DFT (LDA) predicts that CSi₂ [P2/m] has a volume of 12.5 Å³ per atom.

In experiments on CsAg2I3 (Pnma), the volume is 39.52 Å³/atom (diffraction). DFT-PBEsol predicts that CsAg2I3 [Immm] has a volume of 36.5 Å³ per atom.

vdW-DF-cx predicts that intermetallic Sr₂Ir₃Cu [R3̄m] has a volume of 18.5 Å³ per atom.

MS-B86bl predicts that intermetallic TaPt [P4/nmm] (+1.5% (100) biaxial strain) has a volume of 16.6 Å³ per atom.